{"compound": "delafossite AgInO2", "space_group": "R-3m", "system": "+2% uniaxial strain along [11-20], other dimensions held", "method": "r²SCAN", "remark": "without LO-TO splitting", "highest zone-center phonon [cm-1]": 596, "experimental value": "unstrained AgInO2 (3-layer polytype, R-3m): highest zone-centre phonon 614 cm⁻¹ (powder, Raman)"}
{"compound": "Mg6 O8 Pb1", "space_group": "Fm-3m, no. 225", "method": "PBEsol+D3(BJ)", "formation energy [eV/atom]": -2.43}
{"compound": "Ac1 Lu1 Na2 Se4", "space_group": "P2/m, no. 10", "method": "MACE-MPA-0+D3(BJ) (machine-learned potential)", "remark": "without LO-TO splitting", "highest zone-center phonon [cm-1]": 195}
{"compound": "Al3 Rh2 Ti1", "space_group": "P4/mmm, no. 123", "system": "+0.75% biaxial strain in the (001) plane", "method": "HSE", "density of states within about 0.2 eV of the Fermi level [states/eV per atom]": 0.288, "energy relative to the unstrained cell [meV/atom]": 1.396, "mean in-plane stress, positive in tension [GPa]": 2.147}
{"compound": "Au3B2", "space_group": "R-3c", "method": "DFT-LDA", "density of states within about 0.2 eV of the Fermi level [states/eV per atom]": 0.262}
{"compound": "Sc4InN5", "space_group": "I4/m", "method": "GGA-PBEsol", "elastic constant C13 [GPa]": 120.6, "elastic constant C33 [GPa]": 377.1, "elastic constant C44 [GPa]": 154.9, "Poisson's ratio (Hill average)": 0.218, "longitudinal speed of sound in a polycrystal [km/s]": 8.628, "transverse speed of sound in a polycrystal [km/s]": 5.179}
{"compound": "S2 Se2 Sn1 Ti1", "space_group": "P3m1, no. 156", "system": "at 2 GPa", "method": "HSE", "theoretical smallest direct gap [eV]": 0.851}
{"compound": "MgGeSb2", "space_group": "I-42d", "method": "r²SCAN", "density [g/cm³]": 4.496, "mean distance to the nearest neighbour [Å]": 2.696, "lattice constant a [Å]": 6.429, "lattice constant c [Å]": 12.17, "mean distance from the Sb site to its 4 nearest neighbours [Å]": 2.737}
{"compound": "C2 Sn1 Zn1 Zr4", "space_group": "P-6m2, no. 187", "method": "r²SCAN", "density [g/cm³]": 6.761, "mean distance to the nearest neighbour [Å]": 2.493, "lattice constant a [Å]": 3.349, "lattice constant c [Å]": 14.49, "mean distance from the Zn site to its 6 nearest neighbours [Å]": 2.999}
{"compound": "Cu5 Si1", "space_group": "P-62m, no. 189", "method": "r²SCAN", "lattice constant a [Å]": 4.396, "lattice constant c [Å]": 4.127, "density [g/cm³]": 8.314, "mean distance to the nearest neighbour [Å]": 2.511, "shortest distance from Cu to its first shell of neighbours [Å]": 2.491, "longest distance from Cu to its first shell of neighbours [Å]": 2.562, "experimental value": "Cu5 Si1 (cubic, P4332): density 7.9 g/cm³"}
{"compound": "Co2 Ge2 Y1", "space_group": "I4/mmm, no. 139", "system": "+1.5% biaxial strain in the (001) plane", "method": "r²SCAN", "volume [Å³/atom]": 15.8}
{"compound": "Al2Ga2N3As", "space_group": "Cm", "method": "r²SCAN", "theoretical band gap [eV]": 0.00}
{"compound": "Bi2 Cl1 I1 O2", "space_group": "P4mm, no. 99", "method": "mBEEF", "theoretical smallest direct gap [eV]": 2.459}
{"compound": "WMo2STe3Se2", "space_group": "Cm", "system": "+1.5% biaxial strain in the (001) plane", "method": "HSE", "theoretical smallest direct gap [eV]": 1.535}
{"compound": "Ba2AuCu", "space_group": "P4/mmm", "method": "HSE", "theoretical band gap [eV]": 0.00}
{"compound": "Ag1 In2 Ni1 Sb2", "space_group": "F222, no. 22", "method": "GGA-PBEsol", "remark": "doubtful: it relaxed to a cell whose proportions differ from the given one's by over 8%", "volume [Å³/atom]": 20.6}
{"compound": "Sc4 Zn1 Zr1", "space_group": "P4/mmm, no. 123", "method": "MACE-MPA-0 (machine-learned potential)", "bulk modulus [GPa]": 53}
{"compound": "O2 Ru1", "space_group": "P42/mnm, no. 136", "method": "DFT-LDA", "volume [Å³/atom]": 10.1, "experimental value": "volume 10.45 Å³/atom (diffraction)"}
{"compound": "Al2 B3 N5", "space_group": "Imm2, no. 44", "method": "PET-OMAD-S (machine-learned potential)", "volume [Å³/atom]": 7.6}
{"compound": "C1 Nb2", "space_group": "P-3m1, no. 164", "system": "+0.8% biaxial strain in the (10-10) plane", "method": "MS-B86bl", "density of states within about 0.2 eV of the Fermi level [states/eV per atom]": 0.384, "mean Fermi velocity [10⁵ m/s]": 3.243, "energy relative to the unstrained cell [meV/atom]": 1.903, "mean in-plane stress, positive in tension [GPa]": 2.820}
{"compound": "F6 Ni1 Pd1", "space_group": "R-3, no. 148", "system": "+0.75% shear strain between [0001] and [11-20]", "method": "r2SCANh", "magnetic moment [μB/atom]": 0.25, "experimental value": "unstrained F6 Ni1 Pd1 (LiSbF6 type, R-3): saturation moment per atom 0.177 μB (4.2 K, magnetization vs 1/H)"}
{"compound": "Al1 Fe6 Ge1", "space_group": "P4/mmm, no. 123", "method": "PET-OMat-S (machine-learned potential)", "elastic constant C44 [GPa]": 109.6, "Poisson's ratio (Hill average)": 0.312, "longitudinal speed of sound in a polycrystal [km/s]": 5.391, "transverse speed of sound in a polycrystal [km/s]": 2.816, "elastic Debye temperature [K]": 408.5}
{"compound": "Co1 Sn2", "space_group": "I4/mcm, no. 140", "system": "-1.2% uniaxial strain along [100]", "method": "HSE", "volume [Å³/atom]": 17.6, "experimental value": "unstrained Co1 Sn2 (I4/mcm): volume 18.42 Å³/atom (diffraction)"}
{"compound": "Al3 Pt1 Rh2", "space_group": "P4/mmm, no. 123", "system": "on the lattice of Rh2CuAl3", "method": "r²SCAN", "mean distance to the nearest neighbour [Å]": 2.561, "mean distance from the Pt site to its 8 nearest neighbours [Å]": 2.607}
{"compound": "KCdBiCl6", "space_group": "P312", "method": "r²SCAN", "volume [Å³/atom]": 31.5}
{"compound": "Hf2 N1 Zn1", "space_group": "R-3m, no. 166", "method": "mBEEF", "remark": "doubtful: it includes the strain energy of another functional's geometry", "formation energy [eV/atom]": -1.01}
{"compound": "Nb4 Ta3", "space_group": "I4/mmm, no. 139", "system": "+0.75% biaxial strain in the (110) plane", "method": "HSEsol", "density of states within about 0.2 eV of the Fermi level [states/eV per atom]": 1.118, "energy relative to the unstrained cell [meV/atom]": 0.624, "mean in-plane stress, positive in tension [GPa]": 1.150}
{"compound": "rock-salt PbTe", "space_group": "Fm-3m", "system": "+2.25% uniaxial strain along [110], other dimensions held", "method": "WC", "theoretical smallest direct gap [eV]": 0.739, "experimental value": "unstrained PbTe (rocksalt, Fm-3m): smallest direct gap 0.32 eV (300 K)"}
{"compound": "YInI4", "space_group": "C2/m", "method": "DFT-LDA", "formation energy [eV/atom]": -1.49}
{"compound": "In4 S7 Sn1", "space_group": "P-3m1, no. 164", "method": "r2SCAN+rVV10", "theoretical band gap [eV]": 0.16}
{"compound": "S1 Se1 Sn2 Te2", "space_group": "P3m1, no. 156", "system": "+2% biaxial strain in the (0001) plane, other dimensions held", "method": "rVV10", "remark": "doubtful: it relaxed to a cell whose proportions differ from the given one's by over 8%", "lowest optical phonon at the zone centre (negative if imaginary) [cm⁻¹]": 15.57}
{"compound": "Cs3Na3As2", "space_group": "R-3m", "method": "OFR2", "remark": "doubtful", "hole mass (harmonic mean over directions) [m_e]": 1.691}